Calculated properties

r2SCAN+rVV10 gives Mo3O4F4 (No. 156) a formation energy of -2.33 eV per atom. DFT (r2SCAN) predicts that Cr3Si-type Nb3Si (no spin) has a formation energy of -0.41 eV per atom. DFT (r2SCAN) predicts that Sr2MgO2(SO4) (No. 29) has a computed least direct gap of 4.66 eV. r2SCAN with spin-orbit coupling, self-consistent predicts that Mn2BiSb (No. 59) has a self-consistent anisotropy constant K in r2SCAN of 2.33 MJ/m³ and a self-consistent anisotropy energy per magnetic atom in r2SCAN of 0.668 meV. DFT (r2SCAN) gives TiCu2Au (No. 59) (remark: the magnetic order is undecided) a largest atomic moment of 0.18 μB, a magnetisation of 0.00 T, a size of the spin polarisation at Fermi level of 0.00 % and a lead of parallel spins over the best other order of -2 meV per magnetic atom. r2SCAN+rVV10 gives ScNbSe4 (No. 12) a volume of 23.1 Å³ per atom. DFT (r2SCAN) gives Fe2NiCu (P4/mmm) a computed band gap of 0.00 eV. r2SCAN+U gives Li9Al13Cr6O30 (No. 10) a largest atomic moment of 3.00 μB and a magnetisation of 0.53 T. DFT (r2SCAN) gives Ni2GaAl3As2 (No. 160) (no spin) a formation energy of -0.29 eV per atom. r2SCAN+DMFT at 600 K with U = 6.9 eV and a fixed double counting, paramagnetic predicts that L12 Co3Pt (u: 6.9, double counting: fixed, bands: r2scan, kelvin: 600) has a paramagnet's gap by DMFT of 0.0 eV, a paramagnet's largest lasting local moment along one axis by DMFT of 0.80 μB and a largest instantaneous local moment along one axis by DMFT of 1.61 μB. DFT (r2SCAN) gives Nb5N4 (No. 1) a volume of 11.7 Å³ per atom. DFT (r2SCAN) predicts that CoRhPt (I4mm) has a density of 14.56 g/cm³, a cohesive energy of 5.35 eV/atom and a states at Fermi level of 0.638 per eV per atom. r2SCAN+rVV10 predicts that berlinite (aluminum phosphate) (No. 154) has a volume of 12.6 Å³ per atom. Experimentally, it has a volume of 12.88 Å³/atom (298 K, diffraction). DFT (r2SCAN) gives the (011) surface of ZrWN2 (Pnma) a surface energy of 2.04 J/m². DFT (r2SCAN) predicts that VAu (No. 129) has a density of 12.84 g/cm³, a cohesive energy of 4.15 eV/atom and a states at Fermi level of 0.096 per eV per atom. DFT (r2SCAN) gives RbNaCoMnSe3 (No. 2) a formation energy of -0.95 eV per atom. DFT (r2SCAN) gives MoTc2Ni3Si3 (No. 62) a formation energy of -0.47 eV per atom. DFT (r2SCAN) gives Si8B12P (No. 12) (no spin) a density of 2.46 g/cm³, a cohesive energy of 5.50 eV/atom and a states at Fermi level of 0.081 per eV per atom. DFT (r2SCAN) gives CeYO3 (No. 62) (remark: the magnetic order is undecided) a magnetic moment of 0.20 μB per atom. DFT (r2SCAN) predicts that Sr3Y2Sb4 (No. 146) has a formation energy of -1.24 eV per atom. a learned potential, harmonic, on a structure that the potential relaxed and DFT didn't predicts that W3Se5S5 (No. 1) has a lowest optical phonon at Γ (negative if imaginary) by a learned potential of 6 cm⁻¹, a highest phonon at Γ without the LO shift by a learned potential of 438 cm⁻¹, a lowest phonon among the waves that double the cell (negative if imaginary) by a learned potential of 4 cm⁻¹, a most imaginary phonon (negative, or 0 if there is none) by a learned potential of 0 cm⁻¹, a top of the phonon spectrum by a learned potential of 438 cm⁻¹ and a mean phonon frequency by a learned potential of 230 cm⁻¹. r2SCAN+rVV10 gives Al2TiS4 (No. 63) (remark: the magnetic order is undecided) a magnetic moment of 0.00 μB per atom. DFT (r2SCAN) gives MnFeCo (P-3m1) a gain of a spin spiral over the lowest collinear order of 9.8 meV per magnetic atom. DFT (r2SCAN) gives Mn2CoSi3 (No. 143) a volume of 11.4 Å³ per atom.